First-principles data

alpha-elemental magnesium was studied in r²SCAN, where its ρλ perpendicular to the c-axis equals 11.01 10⁻¹⁶ Ω m², its ρλ along the c-axis equals 9.636 10⁻¹⁶ Ω m², its Hill-averaged Poisson ratio equals 0.257, its longitudinal acoustic velocity (polycrystalline average) equals 6.274 km s⁻¹, its transverse sound velocity vt of the polycrystalline aggregate equals 3.587 km s⁻¹ and its Debye characteristic temperature from elastic data equals 419.8 K. Experimentally, it has a Poisson's ratio of 0.29 (isotropic), a longitudinal speed of sound of 5.7 km/s (hcp, 293 K), a transverse speed of sound of 3132 m/s, or 3.132 km/s (polycrystal, 298 K, as-extruded, textured, shear polarised along extrusion direction, ultrasonic pulse) and a Debye temperature of 388 K (from elastic constants, ultrasonic elastic constants at low temperature).

TiVGe2 (space group P4/mmm) was studied in GGA-PBEsol, where its D(E) averaged from about 0.2 eV below to about 0.2 eV above EF equals 0.844 states/eV per atom, its average band velocity magnitude at EF equals 2.473 10⁵ m/s, its C11 equals 170.2 GPa, its C12 equals 174.1 GPa, its C13 equals 46.27 GPa and its C33 equals 300.7 GPa.

Within GFN1-xTB (tight binding), B3 aluminium arsenide (at 1 gigapascals) is found to have a V/N of 21.4 Å³/atom. In the lab, AlAs (F-43m) at ambient pressure shows a volume of 22.67 Å³/atom (diffraction).

HfZrN2 (space group P4/mmm) was studied in LDA, where its D(E) averaged from about 0.4 eV below to about 0.4 eV above EF equals 0.303 states/eV per atom and its ΔH_mix relative to ZrN (Fm-3m) and HfN (Fm-3m) equals -0.055 meV/atom.

ZrTe (space group P-6m2) (-1.2% uniaxial strain along [0001]) was studied in GGA-PBEsol (remark: doubtful), where its D(E) averaged from about 0.2 eV below to about 0.2 eV above EF equals 0.158 states/eV per atom.

Within GGA-PBEsol, GaInSb2 (space group C222) is found to have a Hill-averaged Poisson ratio of 0.369, a longitudinal acoustic velocity (polycrystalline average) of 3.334 km s⁻¹, a transverse sound velocity vt of the polycrystalline aggregate of 1.521 km s⁻¹ and a Debye characteristic temperature from elastic data of 175.0 K.

Within GGA-PBEsol, β-cobalt monoaluminide (+1.5% equibiaxial strain in (111)) is found to have an electron-phonon resistivity at 300 K of 4.1 μΩ·cm. In the lab, unstrained CoAl (Pm-3m) shows a resistivity of 14 μΩ cm (295 K).

Within HSE06@PBE, half-Heusler yttrium platinum antimonide (at 1.5 gigapascals) is found to have a theoretical VBM–CBM gap of 0.76 eV. Measurements on YPtSb (F-43m) at ambient pressure find a band gap of 0.16 eV (high-temperature resistivity).

ordered Sc0.5Al0.5N (space group P-4m2) ((001) biaxial strain, ε∥ = -2.4%, ε⊥ = 0) was studied in GGA-PBEsol, where its lowest optical phonon frequency at Γ (imaginary shown as negative) equals 258.9 1/cm.

Within PET-OMat-S (machine-learned potential), D03 Cu3Al (+0.8% equibiaxial strain in (001)) is found to have a lowest optical phonon frequency at Γ (imaginary shown as negative) of 153.1 1/cm.

Ta3Au (space group Fm-3m) was studied in EAM (force field), where its alloy formation energy referenced to the Im-3m phases of tantalum and gold equals 348.2 meV/atom.

Within GGA-PBEsol, ScAlGaN3 (space group P3m1) is found to have a C13 of 94.13 GPa, a C33 of 504.5 GPa, a C44 of 119.8 GPa, a Hill-averaged Poisson ratio of 0.243, a longitudinal acoustic velocity (polycrystalline average) of 8.965 km s⁻¹ and a transverse sound velocity vt of the polycrystalline aggregate of 5.227 km s⁻¹.

cubic Laves phase LuAl2 (space group Fd-3m) was studied in PET-OMAD-S (machine-learned potential), where its isotropic shear modulus μ (Hill approximation) equals 57.87 GPa, its isotropic Young's modulus in the Voigt–Reuss–Hill (VRH) scheme equals 141.5 GPa, its C11 equals 168.8 GPa, its C12 equals 43.19 GPa, its C44 equals 54.79 GPa and its Hill-averaged Poisson ratio equals 0.223.

Within r²SCAN, hcp elemental cadmium (strained +3% in shear between [0001] and [11-20]) is found to have a lowest optical phonon frequency at Γ (imaginary shown as negative) of 35.60 1/cm.

Li6BiSb (space group Pmmn) (superlattice period 2 + 2) was studied in r²SCAN, where its formation energy per atom equals -0.70 eV atom⁻¹.

Within LDA, ZnTe (space group P63/mmc) is found to have a D(E) averaged from about 0.4 eV below to about 0.4 eV above EF of 0.312 states/eV per atom and a total energy per atom referenced to the wurtzite (B4) structure of 249.4 meV/atom.

spinel zinc indate (space group Fd-3m) was studied in GGA-PBEsol, where its V/N equals 12.7 Å³/atom.

Within GGA-PBE, TiMoC (space group P3m1) is found to have a D(E) averaged from about 0.2 eV below to about 0.2 eV above EF of 0.625 states/eV per atom and an average band velocity magnitude at EF of 1.993 10⁵ m/s.

TiHfCN (space group P4/mmm) was studied in GGA-PBEsol, where its D(E) averaged from about 0.2 eV below to about 0.2 eV above EF equals 0.283 states/eV per atom, its average band velocity magnitude at EF equals 6.897 10⁵ m/s, its isotropic shear modulus μ (Hill approximation) equals 202.5 GPa, its isotropic Young's modulus in the Voigt–Reuss–Hill (VRH) scheme equals 488.3 GPa, its C11 equals 558.9 GPa and its C12 equals 188.4 GPa.

KYS2 (space group R-3m) (+1.5% biaxial strain in the (0001) plane) was studied in GGA-PBEsol, where its out-of-plane strain ε⊥ for the (0001) orientation equals -1.008 %.

ordered GaP0.75As0.25 (space group R3m) was studied in LDA, where its V/N equals 20.2 Å³/atom.

CsCl-type SiRu was studied in PET-OMAD-S (machine-learned potential), where its longitudinal acoustic velocity (polycrystalline average) equals 6.784 km s⁻¹, its transverse sound velocity vt of the polycrystalline aggregate equals 3.610 km s⁻¹ and its Debye characteristic temperature from elastic data equals 520.1 K.

YAgO2 (space group P6_3/mmc) was studied in HSE, where its theoretical smallest direct gap equals 4.057 eV.

tantalum diarsenide (space group C2/m) was studied in GGA-PBEsol, where its V/N equals 17.7 Å³/atom.